DFT-LDA predicts that Al4AsSb3 (R3m) has a volume per atom of 26.8 Å3/atom.
MACE-MPA-0 (machine-learned potential) predicts that NiFeB (Fmmm) has a volume per atom of 8.9 Å3/atom.
DFT (PBE) gives Zr3HfS8 (I-42m) (at 0.5 GPa) a volume per atom of 20.8 Å3/atom.
PBE+D3 predicts that magnesite (MgCO3) (R-3c) has a volume per atom of 9.5 Å3/atom. Measurements on MgCO3 (R-3c) find a volume of 9.32 Å³/atom (diffraction).
SevenNet-l3i5+D3(BJ) (machine-learned potential) gives cubic CdCsCl3 (Pm-3m) (biaxially strained by +3% in the (001) plane) a volume per atom of 30.4 Å3/atom. Measurements on unstrained CdCsCl3 (Pm-3m) find a volume of 28.12 Å³/atom (diffraction).
DFT (PBE) predicts that LaPdGa6 (P4/mmm) (-1.2% biaxial strain in the (110) plane) has a volume per atom of 19.4 Å3/atom.
DFT (PBE) predicts that MoW2Nb (Pm) has a volume per atom of 16.5 Å3/atom.
DFT (PBEsol) gives FeCo4 (I4/mmm) a volume per atom of 10.5 Å3/atom.
DFT (PBEsol) predicts that CuCaP (P63/mmc) (ε_[0001] = -1.5%, uniaxial) has a volume per atom of 17.7 Å3/atom.
MEAM (force field) gives Ni2FeMn (Pmmm) (ε_[001] = -1.2%, uniaxial) a volume per atom of 11.5 Å3/atom.
DFT (PBEsol) predicts that GeZn3O4 (P4/mmm) has a volume per atom of 10.6 Å3/atom.
PET-OMAD-S (machine-learned potential) gives Nb2HfN3 (P4/mmm) a volume per atom of 10.8 Å3/atom.
DFT (PBE) gives VScGe4 (F222) a volume per atom of 16.6 Å3/atom.
DFT-LDA predicts that In4AsN3 (P-43m) (ε_[001] = -0.75%, uniaxial) has a volume per atom of 17.9 Å3/atom.
MACE-MPA-0+D3(BJ) (machine-learned potential) gives Ti2N2ClBr (Pmm2) a volume per atom of 17.3 Å3/atom.
CHGNet 0.3.0 (machine-learned potential) predicts that Si3Ge5 (P-43m) has a volume per atom of 22.6 Å3/atom.